| Compound | Space group | System | lab value | Functional | Remark | Result |
|---|---|---|---|---|---|---|
| orthorhombic Al6W5 | Cmmm, no. 65 | - | - | DFT (PBEsol) | - | near-Fermi-level density of states (DOS, window half-width ≈ 0.4 eV) 0.540 states/eV per atom |
| Fe5AlSi4 | P4/mmm | (110) surface, 7.8 Å film | - | HSE06 hybrid DFT | doubtful: it includes the strain energy of another functional's geometry | γ_surf 2.57 J/m2 |
| tetragonal InRh2La2(100) surface | P4/mbm, no. 127 | d_slab = 11.4 Å | - | MS-B86bl | doubtful: it includes the strain energy of another functional's geometry | γ_surf 0.99 J/m2 |
| orthorhombic Al12CoFe | Amm2, no. 38 | neutral Co on the Al site (Co_Al) (next to 10 Al and 1 Fe), 28-atom supercell, elemental reference states | - | PET-OMat-S (machine-learned potential) | - | energy of formation -0.89 eV |
| orthorhombic Ga2In2SeS3 | Fmm2, no. 42 | - | - | PET-OMat-S (machine-learned potential) | - | max. Γ phonon freq. (computed cell) 350.3 cm-1 |
| tetragonal ScLa4Mg3(110) surface | P4/mmm, no. 123 | d_slab = 5.5 Å | - | DFT (PBEsol) | doubtful: the cells may differ in a second way, such as a distortion that only some of them made, so their differences needn't come from the stated change | electron work function 2.99 eV |
| tetragonal GaZn4Au | P4/mmm, no. 123 | Ge substituting for Ga (Ge_Ga), substituted fraction x = 1/4 | - | r2SCAN-L | doubtful: it includes the strain energy of another functional's geometry | energy of substitution 0.39 eV |
| trigonal VTiZrN3 | P3m1, no. 156 | C substituting for N (C_N) (next to 3 V and 3 Zr), 8.33% C doping | - | r2SCAN meta-GGA | doubtful: the cells may differ in a second way, such as a distortion that only some of them made, so their differences needn't come from the stated change | near-Fermi-level density of states (DOS, window half-width ≈ 0.4 eV) 0.473 states/eV per atom |
| CdTe | Pmmn | (100) surface, 11.5 Å film | CdTe (F-43m): electron affinity 4.28 eV | N12 | - | electron affinity χ 3.82 eV |
| tetragonal AgMgBa | P4/nmm, no. 129 | - | - | DFT (PBEsol) | - | near-Fermi-level density of states (DOS, window half-width ≈ 0.2 eV) 0.912 states/eV per atom; GH 9.71 GPa; E_VRH 25.82 GPa; elastic stiffness constant C11 40.67 GPa; elastic stiffness constant C12 18.41 GPa; elastic stiffness constant C13 21.05 GPa |
| hexagonal TlBa2PCl2(11-20) surface | P-6m2, no. 187 | d_slab = 6.7 Å | - | r2SCAN meta-GGA | - | calculated energy gap 0.30 eV |
| tetragonal InPt8 | I4/mmm, no. 139 | - | - | r2SCAN meta-GGA | - | unit-cell edge length a 8.424 Å; unit-cell parameter c 3.975 Å; crystallographic density Dx 19.73 g/cm3; nearest-neighbor distance averaged over all atoms 2.802 Å; avg. distance from Pt to its 12 NNs 2.808 Å |
| Zr3Ru4Ga | R-3m | Sn substituting for Ga, 1 in 4 | - | r2SCAN meta-GGA | - | energy of substitution 0.02 eV |
| tetragonal Ti2ZrScP2 | I4mm, no. 107 | neutral Ti self-interstitial (Ti_i), 30-atom supercell, elemental reference states | - | DFT (PBEsol) | - | energy of formation 5.33 eV |
| Zn3Ni2IrLa3 | - | slab model of the (10-10) surface, film thickness ~12 Å, plane indexed on the ordered lattice | - | r2SCAN meta-GGA | - | near-Fermi-level density of states (DOS, window half-width ≈ 0.2 eV) 0.697 states/eV per atom |
| Fe3Si | Fm-3m | Bi substituting for Fe (next to 8 Fe), 1 in 24 | - | r2SCAN meta-GGA | - | near-Fermi-level density of states (DOS, window half-width ≈ 0.4 eV) 0.758 states/eV per atom; electron spin polarization in an energy window around EF -46.62 %; total spin magnetic moment of the cell 51.27 μB; maximum site-projected spin moment 2.758 μB |
| monoclinic Al5Cu3Ir2 | C2/m, no. 12 | neutral Al on the Ir site (Al_Ir), 30-atom supercell, elemental reference states | - | DFT-LDA | doubtful: it includes the strain energy of another functional's geometry | energy of formation 1.55 eV |
| monoclinic PtZrSSe3 | Cm, no. 8 | two-dimensional structure, 2 monolayers | - | rVV10 | - | cleavage energy Ecl 0.42 J/m2 |
| trigonal NbTaC2 | P31m, no. 157 | neutral Nb vacancy (V_Nb) (3-fold site), supercell of 36 atoms | - | DFT (PBEsol) | - | near-Fermi-level density of states (DOS, window half-width ≈ 0.4 eV) 0.396 states/eV per atom |
| orthorhombic Mg2SrBa3S4Br4 | Amm2, no. 38 | - | - | AM05 | doubtful | hole effective mass mh* harmonically averaged over directions 0.765 m₀ |
| monoclinic MnGeCl4 | C2/m, no. 12 | two-dimensional structure, 2 monolayers | - | rVV10 | - | ionization potential (IP) 6.51 eV |
| YRuZn2 | I4/mmm | - | - | WC | - | near-Fermi-level density of states (DOS, window half-width ≈ 0.4 eV) 0.379 states/eV per atom |
| hexagonal Pd2YSi(11-20) surface | P6_3/mmc, no. 194 | d_slab = 10.6 Å | - | r2SCAN+D3(BJ)-ATM | - | γ_surf 1.66 J/m2 |
| δ-tungsten mononitride | - | Sr substituting for W (Sr_W), substituted fraction x = 1/18 | - | DFT (PBEsol) | - | near-Fermi-level density of states (DOS, window half-width ≈ 0.4 eV) 0.398 states/eV per atom |